We ran Stillinger-Weber (force field) on hexagonal ZnTe [P6₃mc] and found that its average volume per atom is 28.4 Å^3/atom. Measurements on ZnTe (F-43m) find a volume of 28.22 Å³/atom (diffraction).